DFT results

AgCuNb10 in Cmmm (1/1 SL) was studied in PBEsol, where its N(E) within ~0.4 eV of EF equals 0.975 states/eV per atom.
Within LDA (VWN), FeCoNiPt in Pmm2 (1 + 1 superlattice) is found to have a total magnetic moment per atom of 1.34 μ_B/atom. In the lab, FeCoNiPt (alloy, Fm-3m) shows a saturation moment per atom of 1.452 μB (50 K, isothermal magnetization).
lutetium monogermanide in Cmcm was studied in PBEsol, where its E_form equals -0.87 eV/atom.
Within r2SCAN, PdV2 in P4/nmm (remark: doubtful: two programs disagree under PBEsol) is found to have a n(589 nm) of 3.554, an absorption index k at 589 nm of 4.287 and a n(193 nm) of 0.939.
Within r²SCAN+D3(BJ), a two-dimensional crystal of LaFI2 (bilayer, 180° twist, I on top of F) is found to have a bilayer binding energy of 0.200 J m⁻².
TiHfN in P2/m was studied in PBEsol+DMFT, where its highest long-lived on-site d-electron moment in the paramagnetic (PM) phase equals 0.103 μ_B, its largest instantaneous d-shell magnetic moment equals 1.509 μ_B and its QP mass enhancement equals 1.102.
Ga2Al2Co3Mn in P4mm (2/2 SL) was studied in BEEF-vdW, where its N(E) within ~0.4 eV of EF equals 0.522 states/eV per atom, its spin polarization near the Fermi level equals -2.29 % and its maximum spin magnetic moment on a single atom equals 2.454 μ_B.
Within HSE06, c-boron monophosphide is found to have a threshold energy for strong absorption (10 per micrometer) of 4.444 eV, a R(589 nm) of 23.68 %, a n(589 nm) of 2.896, an absorption index k at 589 nm of 0.000, a n(193 nm) of 4.726 and an absorption index k at 193 nm of 1.320. When it is measured, the refractive index is 3.1 (zincblende, visible range).
Within MACE-MPA-0 (machine-learned potential), Cu2NiCoNbTi in P3m1 (1/1 SL) is found to have an E_form of -0.09 eV/atom.
Within SevenNet-0 (machine-learned potential), B19 WIr in Pmma is found to have a mean atomic volume of 15.2 Å3/atom. Experimentally, WIr (Pmma) has a volume of 14.78 Å³/atom (diffraction).
Within PET-OMat-S (machine-learned potential), GaPt2Zr in P6_3/mmc is found to have a mean atomic volume of 17.6 Å3/atom.
Within r2SCAN, a two-dimensional crystal of silicon monophosphide is found to have an ionization potential (IP) of 6.19 eV.
GaInP2 in Cmmm (3/3 SL) was studied in SCAN+rVV10 (remark: doubtful), where its electron band mass equals 0.13 m₀. Measurements on GaInP2 (alloy, F-43m) find an electron mass of 0.092 m_e (film, optically detected cyclotron resonance).
vanadium(IV) telluride in P-3m1 was studied in PBEsol+DMFT, where its highest long-lived on-site d-electron moment in the paramagnetic (PM) phase equals 1.215 μ_B, its largest instantaneous d-shell magnetic moment equals 2.201 μ_B and its QP mass enhancement equals 2.202.
A two-dimensional crystal of Ga2Mg2S5 (untwisted bilayer, S over a subsurface S site of the other layer) was studied in LDA, where its ionization potential (IP) equals 5.63 eV.
FeWSc in Imma was studied in BLYP, where its N(E) within ~0.4 eV of EF equals 0.857 states/eV per atom, its spin polarization near the Fermi level equals -8.02 % and its maximum spin magnetic moment on a single atom equals 0.673 μ_B.